With SevenNet-0 (machine-learned potential), we obtain for ordered HgBe2S1.5Se1.5 in P3m1, No. 156 (remark: without LO-TO splitting) a highest zone-center phonon frequency of 598 cm⁻¹.
With GGA-PBEsol, we obtain for Ca2Sn3O8 in C2/m, No. 12 (-1% uniaxial strain along [010]) (remark: without LO-TO splitting) a highest zone-center phonon frequency of 612 cm⁻¹.
Calculations on Na2PdC2 in P-3m1 (-3.6% uniaxial strain along [0001]) with GGA-PBEsol (remark: without LO-TO splitting) yield a highest zone-center phonon frequency of 1965 cm⁻¹. When unstrained Na2PdC2 (P-3m1) is measured, the highest zone-centre phonon is 1862 cm⁻¹ (powder, Raman).
Calculations on MgO4 in P2/m, No. 10 with rVV10 (remark: without LO-TO splitting) yield a highest zone-center phonon frequency of 1448 cm⁻¹.
Calculations on MgSc2InN in P4/mmm, No. 123 with r²SCAN (remark: without LO-TO splitting) yield a highest zone-center phonon frequency of 483 cm⁻¹.
With GGA-PBEsol, we obtain for PtAg2In in I-4m2, No. 119 (remark: doubtful: it relaxed to a cell whose proportions differ from the given one's by over 8%; without LO-TO splitting) a highest zone-center phonon frequency of 173 cm⁻¹.
With GGA-PBEsol, we obtain for SrMoO4 in C2/c, No. 15 (on the lattice of HgMoO4) (remark: without LO-TO splitting) a highest zone-center phonon frequency of 871 cm⁻¹. When unstrained SrMoO4 (I41/a) is measured, the highest zone-centre phonon is 887 cm⁻¹ (powder, Raman).
Calculations on fluorite CaF2 (+1.12% shear strain between [110] and [001]) with AM05 (remark: without LO-TO splitting) yield a highest zone-center phonon frequency of 318 cm⁻¹. In experiments on unstrained CaF2 (fluorite, Fm-3m), the highest zone-centre phonon is 323 cm⁻¹ (single crystal, 300 K, Raman spectroscopy).
Calculations on GaAl2P3 in I-4m2, No. 119 (at 0.5 GPa) with GGA-PBEsol (remark: without LO-TO splitting) yield a highest zone-center phonon frequency of 451 cm⁻¹.
Calculations on Ni3ZnSi2 in P6/mmm, No. 191 with MACE-MPA-0 (machine-learned potential) (remark: without LO-TO splitting) yield a highest zone-center phonon frequency of 383 cm⁻¹.
With GGA-PBEsol, we obtain for KBe2BO3F2 in R32, No. 155 (-2.25% biaxial strain in the (10-10) plane) (remark: without LO-TO splitting) a highest zone-center phonon frequency of 1328 cm⁻¹.
Calculations on Rb2InBi in Cmcm, No. 63 (on the lattice of Rb2AuBi) with GGA-PBEsol (remark: without LO-TO splitting) yield a highest zone-center phonon frequency of 136 cm⁻¹.
Calculations on SrPbSn2O6 in Imm2, No. 44 with GGA-PBEsol (remark: without LO-TO splitting) yield a highest zone-center phonon frequency of 717 cm⁻¹.
Calculations on K2NaI2Br in Immm, No. 71 with r²SCAN (remark: without LO-TO splitting) yield a highest zone-center phonon frequency of 139 cm⁻¹.
Calculations on Ti3In in I4/mmm (+2% uniaxial strain along [001], other dimensions held) with r²SCAN (remark: without LO-TO splitting) yield a highest zone-center phonon frequency of 268 cm⁻¹.
Calculations on Sr2AgAuPd2Si4 in C222, No. 21 with HSE (remark: without LO-TO splitting) yield a highest zone-center phonon frequency of 355 cm⁻¹.
Calculations on TiSeTe in P63mc with rVV10 (remark: without LO-TO splitting) yield a highest zone-center phonon frequency of 285 cm⁻¹.
Calculations on Heusler NbCo2Al in Fm-3m, No. 225 (+3% shear strain between [001] and [110]) with r²SCAN (remark: without LO-TO splitting) yield a highest zone-center phonon frequency of 338 cm⁻¹.
With r²SCAN, we obtain for ScMg3AlO6 in R3m, No. 160 (remark: without LO-TO splitting) a highest zone-center phonon frequency of 760 cm⁻¹.
With r²SCAN, we obtain for ordered AgGaS1.5Se0.5 in C2, No. 5 (remark: doubtful: two programs disagree under PBEsol; without LO-TO splitting) a highest zone-center phonon frequency of 353 cm⁻¹.
Calculations on KNa2P in Fm-3m with PET-OMat-S (machine-learned potential) (remark: without LO-TO splitting) yield a highest zone-center phonon frequency of 161 cm⁻¹.
With HSE, we obtain for LaMn2Ga2 in I4/mmm, No. 139 (remark: not the ground state; without LO-TO splitting) a highest zone-center phonon frequency of 203 cm⁻¹.
Calculations on Ca2PdSn in P4/mmm with PET-OMAD-S (machine-learned potential) (remark: without LO-TO splitting) yield a highest zone-center phonon frequency of 199 cm⁻¹.
Calculations on AuMnO2 in C2/m (on the lattice of AgMnO2) with MACE-MPA-0 (machine-learned potential) (remark: without LO-TO splitting) yield a highest zone-center phonon frequency of 553 cm⁻¹.